First-principles data

Compound & Space group & Case & Theory & Remark & Result & observed \\
\hline
MoO6W & P4/mmm & at 2.5 GPa & r²SCAN & - & change in volume -1.005 % & - \\
CoMnOS & Cm & - & GGA-PBE & - & lattice constant a 5.956 Å; lattice constant b 3.292 Å; lattice constant c 5.618 Å; density 4.912 g/cm³; mean distance to the nearest neighbour 2.007 Å; β of the conventional cell 96.23 ° & - \\
Li2O5Si2 & Ccc2 & +3% biaxial strain in the (001) plane & HSE06@PBE & - & computed band gap 6.93 eV & - \\
S8TaW3 & Cm & - & LDA & - & volume 16.9 Å³/atom & - \\
Hf2V3Ru & P63/mmc & - & GGA-PBE & - & net magnetic moment 0.00 μB/atom & - \\
FeNi6Pt & Fm-3m & -3% uniaxial strain along [111] & GGA-PBEsol & - & volume 11.0 Å³/atom & - \\
GeNi2Si & Pmc21 & -1.5% uniaxial strain along [100] & GGA-PBEsol & - & volume 12.4 Å³/atom & - \\
AgCo2Pd & P2/m & - & PET-OMat-S (machine-learned potential) & without LO-TO splitting & highest zone-center phonon frequency 256 cm-1 & - \\
CdI2-type HfSe2 & - & +3% biaxial strain in the (0001) plane, other dimensions held & LAK & - & computed smallest direct gap 1.693 eV & unstrained HfSe2 (1T, P-3m1): smallest direct gap 2.02 eV (reflectivity) \\
Sn2V & P6422 & +2.4% uniaxial strain along [0001] & GGA-PBE & - & net magnetic moment 0.25 μB/atom & - \\
SSeSn2 & R-3m & - & GGA-PBEsol & - & shear modulus (Hill average) 32.56 GPa; Young's modulus (Hill average) 82.41 GPa; elastic constant C11 100.6 GPa; elastic constant C12 30.12 GPa; elastic constant C13 45.79 GPa; elastic constant C33 82.75 GPa & - \\
Ba2O6PbZr & Fm-3m & on the lattice of Ba2ZrTiO6 & GGA-PBE & - & computed smallest direct gap 3.163 eV & - \\
Li2O6SnTe & R3 & - & GGA-PBE & - & bulk modulus 125 GPa & - \\
CSi & P3m1 & - & r²SCAN+rVV10 & doubtful: it includes the strain energy of another functional's geometry & formation energy 0.52 eV/atom & CSi (3C, F-43m): formation enthalpy -62.7 kJ/mol (298 K) \\
MoN2Nb & P3m1 & at 12 GPa & GGA-PBE & - & density of states within about 0.2 eV of the Fermi level 0.611 states/eV per atom; mean Fermi velocity 3.048 10⁵ m/s & - \\
CuIn2 & Fm-3m & -0.8% uniaxial strain along [001] & PET-OMat-S (machine-learned potential) & - & lowest optical phonon at the zone centre (negative if imaginary) 110.7 cm⁻¹ & - \\
ScZnInO4 & R3m & - & GGA-PBEsol & - & hole mass (harmonic mean over directions) 1.886 m_e & - \\
NbReS2Te2 & - & 2D sheet, +2.4% biaxial strain in its plane & HSE06 & - & computed band gap 0.98 eV & - \\
Al2GaInSe6 & R3 & - & HSE06@PBE & - & computed smallest direct gap 1.292 eV & - \\
ScGaAlN3 & Imm2 & -1% biaxial strain in the (001) plane & LDA & - & volume 9.3 Å³/atom & - \\
HfNi2Si2 & I4/mmm & at 6 GPa & GGA-PBE & - & lattice constant a 3.707 Å; lattice constant c 9.617 Å; density 8.849 g/cm³; mean distance to the nearest neighbour 2.367 Å; shortest distance from Ni to its first shell of neighbours 2.244 Å; longest distance from Ni to its first shell of neighbours 2.244 Å & - \\
C6Co9Gd2 & P6/mmm & - & PBE+U & - & net magnetic moment 0.81 μB/atom & - \\
CNZr2 & R-3m & - & revTPSS & doubtful: it includes the strain energy of another functional's geometry & energy relative to the Fmmm structure 2.29 meV/atom & - \\
AlCuRu & F-43m & -3% biaxial strain in the (111) plane & vdW-DF2 & - & energy relative to the unstrained cell 6.187 meV/atom; mean in-plane stress, positive in tension -1.967 GPa & - \\